First-principles data

In experiments on unstrained ZnSe (F-43m), the volume is 22.76 Å³/atom (diffraction).
Task: estimate the Stillinger-Weber (force field) result for ZnSe [R3m] (-2% biaxial strain in the (0001) plane).
Answer: average volume per atom 22.2 A^3/atom

Experimentally, ZrO2 (P42/nmc) has a volume of 11.13 Å³/atom (diffraction).
Q: What does r2SCAN+D3(BJ) give for tetragonal ZrO2?
A: The average volume per atom is 11.2 A^3/atom.

Q: What does HSE06 give for Ga7N5As2 [R3m, #160]?
A: The average volume per atom is 14.8 A^3/atom.

Q: What does GFN1-xTB (tight binding) give for Al2PAs [P-4m2, #115] (P = 1 GPa)?
A: The average volume per atom is 21.2 A^3/atom.

Q: What does r2SCAN give for K2CrO2 [P-3m1, #164]?
A: The average volume per atom is 18.9 A^3/atom.

Task: estimate the PET-MAD-S 1.6+D3(BJ) (machine-learned potential) result for Cd2PAt [I-42d, #122].
Answer: average volume per atom 32.6 A^3/atom

Q: What does PBEsol give for RbSbO2 [C2/c, #15]?
A: The average volume per atom is 20.7 A^3/atom.

Task: estimate the EAM (force field) result for NiAu [P4/nmm, #129] (P = 6 GPa).
Answer: average volume per atom 13.5 A^3/atom